Computed values

| crystal | space group | system | experimental value | functional | remark | V/N [Å³/atom] |
|---|---|---|---|---|---|---|
| intermetallic Mg2Sc2Ni | I4/mmm, tetragonal | +1% (001) biaxial strain | - | HSE06 | - | 20.3 |
| AlAs2In2N | P3m1, trigonal | - | - | PET-MAD-S 1.6 (machine-learned potential) | - | 21.8 |
| intermetallic Ti2Ru3Al | P4/mmm, tetragonal | - | - | MS-PBEl | - | 14.1 |
| ZnWN2 (zinc tungsten nitride) | P63/mmc, hexagonal | -0.75% (10-10) biaxial strain | - | r2SCAN | - | 9.8 |
| CdMgSSe | P3m1, trigonal | -1% (0001) biaxial strain | - | PET-OMAD-S (machine-learned potential) | - | 25.1 |
| Mg6AlGe (magnesium aluminum germanide) | P4/mmm, tetragonal | - | - | PBEsol | - | 20.2 |
| intermetallic Pt2RhZn | Pmm2, orthorhombic | - | - | rMS-RPBEl | - | 14.4 |
| CaVZnF6 (calcium vanadium zinc fluoride) | P312, trigonal | - | - | PBEsol | - | 13.1 |
| cubic CaF6Hf | - | - | - | LDA | - | 18.3 |
| intermetallic W3Mn | Cmmm, orthorhombic | - | - | HSE03 | doubtful | 15.7 |
| Cs2CdO2 (cesium cadmium oxide) | I4/mmm, tetragonal | - | - | MACE-MPA-0 (machine-learned potential) | - | 30.1 |
| CaPdO3 (calcium palladium oxide) | P6322, hexagonal | - | - | PBEsol | - | 13.4 |
| BrCl3CsNbO | P1, triclinic | - | - | PBEsol | - | 28.6 |
| Pt4AuCu | P4/mmm | - | - | EAM (force field) | - | 14.7 |
| Ti5VC6 (titanium vanadium carbide) | P-3m1, trigonal | - | - | r2SCAN | - | 9.9 |
| In4Se3 (indium selenide) | R-3m, rhombohedral | - | - | r2SCAN | - | 26.3 |
| GaAlP2 (gallium aluminum phosphide) | P-4m2, tetragonal | +1% (001) biaxial strain | - | GFN1-xTB (tight binding) | - | 22.1 |
| Pt | - | +1% uniaxial strain parallel to [111] | unstrained Pt (Fm-3m): volume = 15.09 Å³/atom (diffraction) | GFN1-xTB (tight binding) | - | 17.3 |
| NiPt2B3 | C2/m | - | - | r2SCAN+rVV10 | - | 10.5 |
| Zr3TiO8 | P-43m | -1.6% biaxial strain in the (001) plane | - | AM05 | - | 10.6 |
| Mg5SSe4 | Immm | at 8 GPa | - | PBEsol | - | 17.8 |
| TaV3Mo4 | Pmmm | - | - | PBEsol | - | 14.6 |
| TiAlSe | P4/nmm | - | - | optPBE-vdW | - | 17.9 |
| intermetallic Ti3Co6Ni2Pt | C2/m, monoclinic | - | - | r2SCAN | doubtful | 12.0 |